## Mo₂Ag₂NiAl₃ in P4mm, no. 99
PET-OMat-S (machine-learned potential) results
Voigt–Reuss–Hill shear modulus: 51.65 GPa
E_VRH: 138.0 GPa
single-crystal elastic constant C11: 185.4 GPa
single-crystal elastic constant C12: 151.2 GPa
single-crystal elastic constant C13: 101.2 GPa
single-crystal elastic constant C33: 187.7 GPa

## InVO₄ in Cmcm, no. 63, ε_biax = +1% in the (001) plane
PET-MAD-S 1.6 (machine-learned potential) results
strain energy per atom: 1.514 meV atom⁻¹
mean in-plane stress σ∥ (positive = tensile): 1.770 GPa

## La₂Sc₄As₂S in Cm, no. 8, (001) biaxial strain, ε∥ = -2.4%, ε⊥ = 0
HSE06 hybrid DFT results
DOS near EF (about ±0.2 eV): 0.571 states/eV per atom
strain energy per atom: 13.32 meV atom⁻¹
mean in-plane stress σ∥ (positive = tensile): -3.864 GPa

## Ba₃In₂O₆ in I4/mmm, no. 139, ε_biax = -0.8% in the (001) plane
r2SCAN meta-GGA results
lattice parameter along the a axis: 4.173 angstrom
unit cell dimension c: 21.79 angstrom
volumetric mass density: 6.456 g/cm³
mean nearest-neighbour distance: 2.253 angstrom
shortest bond length from O to its first coordination sphere: 2.091 angstrom
maximum first-shell O–neighbour separation r_max: 2.127 angstrom
observed: unstrained Ba3In2O6 (I4/mmm): a = 4.187, c = 21.704 Å (diffraction)

## MnFePtNi in Pmmm, no. 47
GGA-PBEsol results
DOS near EF (about ±0.4 eV): 0.915 states/eV per atom
maximum spin magnetic moment on a single atom: 3.096 Bohr magnetons

## rock salt RbF in Fm3̄m, no. 225, +1% strain applied along the [110] axis
PET-OMat-S+D3(BJ) (machine-learned potential) results
strain energy per atom: 0.202 meV atom⁻¹
uniaxial stress (+ tensile, − compressive): 0.302 GPa

## Sc₆TeO₁₂ in R3̄, no. 148
r2SCAN meta-GGA results
strong-absorption edge at α = 10 × 10⁴ cm⁻¹: 5.227 eV
R(589 nm): 13.01 %
refractive index n (λ = 589 nm): 2.128
k (589 nm): 0.000
refractive index n (λ = 193 nm): 2.772

## W3MoSi2 in Fmm2, +2% uniaxial strain along [100]
CHGNet 0.3.0 (machine-learned potential) results
average volume per atom: 14.7 Å3/atom

## V10Ru in C2/m, +2% biaxial strain in the (001) plane
r2SCAN meta-GGA results
DOS near EF (about ±0.4 eV): 1.231 states/eV per atom
strain energy per atom: 4.599 meV atom⁻¹
mean in-plane stress σ∥ (positive = tensile): 2.841 GPa

## Mg₂Hg₂ZnTe₅ in R3m, no. 160
GGA-PBEsol results
average volume per atom: 32.8 Å3/atom

## UHg₂ in P6/mmm, no. 191, ε_biax = +2.4% in the (0001) plane
GGA-PBEsol results
remark: without LO-TO splitting
maximum zone-center phonon frequency (no LO-TO splitting): 105 cm^-1

## TaWCo₆ in Pmm2, no. 25, ε_biax = +2% in the (001) plane
PET-OMat-S (machine-learned potential) results
strain energy per atom: 12.15 meV atom⁻¹
mean in-plane stress σ∥ (positive = tensile): 7.966 GPa